First-principles data

At the DFT (LDA) level, Sn substituting for Ga in Ti2GaN in P63/mmc (1 in 8) shows a density of states within about 0.4 eV of the Fermi level of 0.454 states/eV per atom.
According to DFT (PBEsol), a neutral O interstitial in HfGeO4 in P21212 (24-atom cell) has a computed widest gap near the Fermi level of 2.854 eV and a computed gap between filled and empty levels of 2.854 eV.
According to PBEsol+SOC, the (100) surface plane of FePdSi2Y in I-4m2, #119 (5.9 Å film) (remark: doubtful) has a density of states within about 0.2 eV of the Fermi level of 0.871 states/eV per atom, a largest spin moment on one atom of 1.712 μB and a largest orbital moment on one atom, in size of 0.057 μB.
In the lab, HgO (Imm2) shows a volume of 16.13 Å³/atom (diffraction). At the SevenNet-0+D3(BJ) (machine-learned potential) level, mercuric oxide (HgO) in C2/c, #15 shows a volume of 16.7 Å³/atom.
In the lab, Sn (α (gray tin), Fd-3m) shows a band gap of 0.0 eV (zero-gap). According to MS-PBEl, hexagonal close-packed tin has a computed band gap of 0.00 eV.
At the r2SCAN+SOC level, the (0001) surface plane of iridium (Ir) in P6_3/mmc, #194 (4.4 Å film) shows a surface energy of 2.41 J/m2.
At the PET-MAD-S 1.6 (machine-learned potential) level, AlIn in Pmma, #51 shows an energy of mixing from Al and In in the P63/mmc structure of 172.3 meV/atom.
At the DFT (r2SCAN) level, the (010) surface plane of AlO4W in P2_1/c, #14 (6.8 Å film) shows a mean distance to the nearest neighbour of 1.844 Å, a distance between the film's outermost nuclei of 6.494 Å and a shortest distance between two atoms of 1.797 Å.
According to DFT (r2SCAN), Sb_{Mo} in wolframite-type magnesium molybdate (1 in 4) has a lattice constant a of 4.675 Å, a lattice constant b of 5.689 Å, a lattice constant c of 4.961 Å, a mean distance from the doped site to its 4 nearest neighbours of 1.960 Å and a change in volume per atom of 1.248 %.
At the SevenNet-l3i5 (machine-learned potential) level, the (010) surface plane of As4Ca3Zn2 in C2/m, #12 (8.2 Å film) shows a surface energy of 0.66 J/m2.
According to N12-SX, the (100) surface plane of CdNa2O4Ti in I-4, #82 (12.7 Å film) has an electron affinity of 2.93 eV.
At the hybrid DFT (HSE06) level, neutral v_{Co} (site 2 of 2) in AlCo6Ta in P-6m2, #187 (24-atom cell) shows a density of states within about 0.4 eV of the Fermi level of 0.273 states/eV per atom, a spin polarisation near the Fermi level of -12.77 %, a net spin moment of the cell of 25.14 μB and a largest spin moment on one atom of 1.881 μB.
According to DFT (r2SCAN), C3Hf3N2Zr2 in Cm, #8 has a lattice constant a of 5.659 Å, a lattice constant b of 3.269 Å and a lattice constant c of 13.50 Å.
According to BEEF-vdW, the (010) surface plane of AsFe5 in Cmmm, #65 (17.8 Å film) has a density of states within about 0.2 eV of the Fermi level of 0.925 states/eV per atom, a spin polarisation near the Fermi level of -19.16 % and a largest spin moment on one atom of 2.634 μB.
According to DFT (PBEsol), a film, in (110) orientation, of As2Cs2Ga2O (about 8 Å thick (on the ordered crystal's own axes), with Tl for the outermost Cs) has an ionization energy of 4.58 eV.
At the r2SCAN+SOC level, Cd6Ru in Fm-3m, #225 shows a density of states within about 0.4 eV of the Fermi level of 0.410 states/eV per atom.
At the DFT (PBEsol) level, Au3BiMg4 in R-3m, #166 shows a density of states within about 0.4 eV of the Fermi level of 0.292 states/eV per atom, a shear modulus (Hill average) of 17.77 GPa, a Young's modulus (Hill average) of 48.82 GPa, an elastic constant C11 of 121.9 GPa, an elastic constant C12 of 58.61 GPa and an elastic constant C13 of 45.36 GPa.
At the PBEsol+DMFT level, Sb_{Si} in L21 Co2FeSi (1 in 8) shows a largest lasting moment of a d shell in the paramagnet of 2.525 μB and a largest instantaneous moment of a d shell of 2.725 μB.
According to DFT (PBEsol), the (010) surface plane of InSn4Sr in Immm, #71 (14.0 Å film) has a density of states within about 0.2 eV of the Fermi level of 0.464 states/eV per atom.
At the DFT (PBEsol) level, Pd_{Ag} in AgCa2IO6 in R3, #146 (1 in 4) shows a net spin moment of the cell of 0.999 μB and a largest spin moment on one atom of 0.705 μB.
According to DFT (r2SCAN), Ga_{Al} (site 2 of 3) in Al5PRu6 in C2/m, #12 (1 in 10) has a substitution energy of 0.89 eV.
According to vdW-DF2, the (010) surface of Ti6TaIn5 in Cmmm (19.7 Å film) has a density of states within about 0.2 eV of the Fermi level of 1.107 states/eV per atom.
At the optB88-vdW level, the (100) surface of ZrNbSb in Pnma (11.0 Å film) (remark: doubtful: it includes the strain energy of another functional's geometry) shows a surface energy of 2.14 J/m2.
At the WC level, the (11-20) surface plane of chromium gallium carbide (Cr2GaC) in R-3m, #166 (8.5 Å film) shows a density of states within about 0.2 eV of the Fermi level of 0.809 states/eV per atom, a spin polarisation near the Fermi level of 30.06 % and a largest spin moment on one atom of 2.637 μB.